r²SCAN predicts that tetragonal Al5 Cr1 Mn2 (space group I4/mmm, #139) (remark: doubtful) has a mean atomic volume of 14.3 Å³ per atom.
r²SCAN gives orthorhombic Ag2 Hg1 Sn1 Te4 (space group Amm2, #38) a mean atomic volume of 34.1 Å³ per atom.
PBEsol+U gives cubic CmO2 (space group Fm-3m, #225) (-1.5% biaxial strain parallel to (111)) a magnetic moment of 2.00 μB per atom.
HSE06 gives tetragonal Ge2 Hf2 Ti1 (space group P4/mbm, #127) an E_f of -0.76 eV atom⁻¹.
HLE17 predicts that monoclinic Se2 Ti1 (space group C2/m, #12) has a calculated electronic band gap of 0.30 eV. Measurements on Se2 Ti1 (1T, normal state (1x1x1), P-3m1) find a band gap of 0.08 eV (300 K, ARPES).
r²SCAN predicts that monoclinic Co1 Fe2 Pt8 (space group C2/m, #12) (remark: doubtful: it includes the strain energy of another functional's geometry) has an E_f of -0.24 eV atom⁻¹.
r²SCAN gives trigonal ordered Mo1.5W0.5TiC3 (space group P-3m1, #164) an E_f of -0.33 eV atom⁻¹.
HSE06+D3(BJ) gives triclinic C46H44N6S2 (space group P-1, #2) (remark: doubtful: it includes the strain energy of another functional's geometry) an E_f of 0.01 eV atom⁻¹.
RPA@r2SCAN gives orthorhombic Ag1 Na1 O2 (space group Pmmm, #47) an E_f of -0.70 eV atom⁻¹.
HSE06 predicts that orthorhombic Cu2 La2 O5 (space group Pbam, #55) (-0.8% biaxial strain parallel to (100)) has a calculated electronic band gap of 0.00 eV.
HSE03 gives Ir2P3N (space group P21) a calculated smallest valence-to-conduction band gap at the same k-point of 1.128 eV.
r²SCAN gives Ni7CuN2 (space group P4/mmm) (on the lattice of Mn7CuN2) a density of electronic states g(E) within roughly 0.2 eV on either side of the Fermi level of 1.043 states/eV per atom, a spin polarisation in the vicinity of the Fermi level of -72.63 % and a maximum spin magnetic moment on a single atom of 1.169 μ_B.